{"compound": "tetragonal yttrium niobium selenide YNbSe4", "space_group": "#88", "system": "under 4 GPa pressure", "method": "SevenNet-l3i5 (machine-learned potential)", "remark": "doubtful: it relaxed to a cell whose proportions differ from the given one's by over 8%", "cell volume per atom [A^3/atom]": 23.7}
{"compound": "monoclinic Cu2HgSiSeTe3", "space_group": "#8", "system": "Cm configuration, 67% heteroatomic pairs", "method": "DFT (PBEsol)", "cell volume per atom [A^3/atom]": 26.0}
{"compound": "cubic intermetallic NbMo", "space_group": "#221", "method": "DFT (r2SCAN)", "cell volume per atom [A^3/atom]": 16.7}
{"compound": "C10H6Br2N2O4", "space_group": "P-1", "system": "at 2 GPa", "method": "r2SCAN+D3(BJ)", "cell volume per atom [A^3/atom]": 10.8}
{"compound": "rhombohedral intermetallic BaCoZnAl", "space_group": "#160", "method": "CHGNet 0.3.0 (machine-learned potential)", "cell volume per atom [A^3/atom]": 23.2}
{"compound": "monoclinic silver hafnium niobium carbide AgHfNbC", "space_group": "#10", "method": "MACE-MPA-0 (machine-learned potential)", "cell volume per atom [A^3/atom]": 16.0}
{"compound": "Ca2GeF8", "space_group": "C2/m", "method": "DFT (r2SCAN)", "cell volume per atom [A^3/atom]": 12.9}
{"compound": "hexagonal FeN3O3Br", "space_group": "#186", "method": "rVV10", "cell volume per atom [A^3/atom]": 17.5}
{"compound": "tetragonal ordered AuIn0.5Ga0.5Te2", "space_group": "#121", "method": "SCAN+rVV10", "cell volume per atom [A^3/atom]": 30.4}
{"compound": "VRhCoIr", "space_group": "Pmmm", "method": "DFT (PBEsol)", "cell volume per atom [A^3/atom]": 12.6}
{"compound": "orthorhombic intermetallic HfZr2Pt4Bi4", "space_group": "#40", "method": "MACE-MPA-0+D3(BJ) (machine-learned potential)", "cell volume per atom [A^3/atom]": 24.4}
{"compound": "monoclinic tin oxide Sn3O4", "space_group": "#14", "system": "uniaxial strain ∥ [001]: +0.75%", "method": "rev-vdW-DF2", "cell volume per atom [A^3/atom]": 16.8}
{"compound": "gamma-Ti3O5", "method": "GFN1-xTB (tight binding)", "cell volume per atom [A^3/atom]": 9.5, "experiment": "volume 10.68 Å³/atom (300 K, diffraction)"}
{"compound": "ε-FeSi", "space_group": "P213", "system": "-1.5% uniaxial strain along [110]", "method": "DFT (r2SCAN)", "cell volume per atom [A^3/atom]": 10.6}
{"compound": "monoclinic lanthanum aluminum hafnium oxide La3Al15Hf5O37", "space_group": "#9", "method": "hybrid DFT (HSE06)", "cell volume per atom [A^3/atom]": 11.0}
{"compound": "monoclinic intermetallic Pd8Sn3Pb", "space_group": "#6", "system": "uniaxial strain ∥ [100]: -3%", "method": "PET-OMat-S (machine-learned potential)", "cell volume per atom [A^3/atom]": 17.5}
{"compound": "rhombohedral titanium indium aluminum oxide TiIn2AlO6", "space_group": "#146", "method": "CHGNet 0.3.0 (machine-learned potential)", "cell volume per atom [A^3/atom]": 11.2}
{"compound": "orthorhombic intermetallic Hf6Co4Cu5Au", "space_group": "#38", "system": "under 8 GPa pressure", "method": "DFT (PBEsol)", "cell volume per atom [A^3/atom]": 14.5}
{"compound": "trigonal cobalt palladium germanide Co3Pd2Ge3", "space_group": "#156", "method": "MACE-MPA-0 (machine-learned potential)", "cell volume per atom [A^3/atom]": 13.7}
{"compound": "3R-Ta2CS2", "space_group": "R-3m", "system": "+3% biaxial strain in the (0001) plane", "method": "HSE06+D3(BJ)", "cell volume per atom [A^3/atom]": 15.6}
{"compound": "InGa3BAs5", "space_group": "R3m", "system": "at 6 GPa", "method": "DFT (r2SCAN)", "cell volume per atom [A^3/atom]": 20.6}
{"compound": "monoclinic C10H18", "space_group": "#14", "system": "under 0.5 GPa pressure", "method": "rVV10", "cell volume per atom [A^3/atom]": 7.0, "experiment": "C10H18 (P21/c) at ambient pressure: volume 7.68 Å³/atom (100 K, diffraction)"}
{"compound": "orthorhombic B3AlAs4", "space_group": "#38", "method": "DFT (LDA)", "cell volume per atom [A^3/atom]": 15.5}
{"compound": "monoclinic ordered Cu2SiSe0.5S0.5Te2", "space_group": "#8", "method": "PET-OMAD-S (machine-learned potential)", "cell volume per atom [A^3/atom]": 23.1}
{"compound": "MgZn5S6", "space_group": "C222", "method": "DFT (PBEsol)", "cell volume per atom [A^3/atom]": 19.8}
{"compound": "rhombohedral Al5NAs2P2", "space_group": "#160", "method": "DFT (PBEsol)", "cell volume per atom [A^3/atom]": 19.2}
{"compound": "tetragonal cesium titanium fluoride Cs3TiF6", "space_group": "#139", "method": "SevenNet-l3i5+D3(BJ) (machine-learned potential)", "cell volume per atom [A^3/atom]": 23.1}
{"compound": "triclinic ordered GaTeCl0.5Br0.5", "space_group": "#1", "system": "P1 atomic arrangement", "method": "r2SCAN+D4", "cell volume per atom [A^3/atom]": 32.3}
{"compound": "orthorhombic intermetallic Pd4Ag2Au", "space_group": "#71", "method": "SevenNet-0 (machine-learned potential)", "cell volume per atom [A^3/atom]": 16.6}
{"compound": "monoclinic lanthanum scandium antimonide La5ScSb6", "space_group": "#12", "method": "PET-OMAD-S (machine-learned potential)", "cell volume per atom [A^3/atom]": 32.3}
{"compound": "tetragonal intermetallic RaCr2Bi2", "space_group": "#139", "system": "(110) plane strained biaxially by -1%", "method": "DFT (r2SCAN)", "cell volume per atom [A^3/atom]": 30.0}
{"compound": "Ti2CrCN2", "space_group": "Fmm2", "system": "at 8 GPa", "method": "DFT (PBEsol)", "cell volume per atom [A^3/atom]": 8.9}